{"formula": "SrFeCr2O8", "sg": "P-3m1", "case": "+2% uniaxial strain along [11-20], other dimensions held", "xc": "PBEsol", "net spin moment [μB per atom]": 0.3}
{"formula": "tetragonal AgCaAs", "sg": "I41md, no. 109", "xc": "r2SCAN", "D(E) averaged from about 0.2 eV below to about 0.2 eV above EF [states/eV per atom]": 0.204, "GH [GPa]": 14.60, "modulus of elasticity (Hill average) [GPa]": 40.52, "E − E(P63mc) [meV/atom]": 103.6, "polycrystalline Poisson's ratio ν (Hill average)": 0.388, "polycrystalline longitudinal sound velocity [km s⁻¹]": 3.890}
{"formula": "LiNbRuGe", "sg": "F-43m", "case": "on the lattice of LiNbRuSi", "xc": "r2SCAN", "GH [GPa]": 91.92, "modulus of elasticity (Hill average) [GPa]": 240.3, "elastic stiffness c11 [GPa]": 281.7, "elastic stiffness c12 [GPa]": 171.0, "elastic stiffness c44 [GPa]": 129.1}
{"formula": "tetragonal Ru4YSi6", "sg": "I-42m, no. 121", "xc": "PET-OMat-S (machine-learned potential)", "remark": "without LO-TO splitting", "highest Γ-point phonon frequency [1/cm]": 447}
{"formula": "tetragonal La-326 (La3Ni2O6)", "sg": "I4/mmm, no. 139", "case": "at 2 GPa", "xc": "BEEF-vdW", "D(E) averaged from about 0.4 eV below to about 0.4 eV above EF [states/eV per atom]": 0.451}
{"formula": "tetragonal SnIn2Te", "sg": "I-42d, no. 122", "xc": "SevenNet-l3i5 (machine-learned potential)", "compression modulus [GPa]": 31}
{"formula": "vacancy-ordered double perovskite caesium hexachloroplatinate", "case": "-0.8% [110] uniaxial strain", "xc": "vdW-DF3-opt1", "computed direct gap Eg,dir [eV]": 1.714, "expt.": "unstrained Cs2PtCl6 (Fm-3m): optical gap 2.16 eV (powder)"}
{"formula": "Ba2PbTeO6", "sg": "C2/m", "xc": "DD-r2SCANH", "computed E_gap [eV]": 3.8}